Simulation summary

According to r2SCAN+D4, hexagonal Li3Rh in P6/mmm has a mean atomic volume of 14 A^3/atom.
According to DFT-r2SCAN, tetragonal YRuGe in P4/nmm has a mean atomic volume of 20 A^3/atom.
According to DFT-r2SCAN, monoclinic Li2Si3B2O10 in C2 has a mean atomic volume of 10 A^3/atom.
At the DFT-r2SCAN level, tetragonal tungsten disilicide in I4/mmm shows a mean atomic volume of 13 A^3/atom. As measured, WSi2 (I4/mmm) has a volume of 13.48 Å³/atom (diffraction).
At the DFT-r2SCAN level, orthorhombic Ag2Ta3TeS6 in Amm2 shows a mean atomic volume of 20 A^3/atom.
At the r2SCAN+rVV10 level, trigonal indium monoselenide in P3m1 shows a mean atomic volume of 31 A^3/atom.
At the r2SCAN+rVV10 level, CsIF in I4/mmm shows a mean atomic volume of 33 A^3/atom.
At the r2SCAN+rVV10 level, monoclinic CaHgCl4 in Pc shows a mean atomic volume of 25 A^3/atom.
At the r2SCAN+rVV10 level, tetragonal ordered K0.5Na0.5AlTe2 in P4/mcc shows a mean atomic volume of 30 A^3/atom.
According to r2SCAN+rVV10, tetragonal ZnSbBr4 in P-42c has a mean atomic volume of 31 A^3/atom.
According to r2SCAN+rVV10, Tl2HgGeTe4 in I-42m has a mean atomic volume of 32 A^3/atom. When it is measured, the volume is 30.85 Å³/atom (175 K, diffraction).
At the DFT-PBEsol level, PbBeSiO4 in Cc shows a mean atomic volume of 12 A^3/atom.